First-principles data

BiCsNa2 in No. 59, -1.5% uniaxial strain along [010]
functional: PBEsol
cell volume per atom: 39.9 Å³ per atom

C4MoTaV2 in No. 160
functional: r2SCAN
cell volume per atom: 9.9 Å³ per atom

Ga2Se2Te in No. 109, +0.5% uniaxial strain along [001]
functional: r²SCAN-L
cell volume per atom: 29.2 Å³ per atom
experiment: unstrained Ga2Se2Te (I41md): volume 28.26 Å³/atom (diffraction)

ReS4Zr in No. 8
functional: r²SCAN+D3(BJ)
cell volume per atom: 19.5 Å³ per atom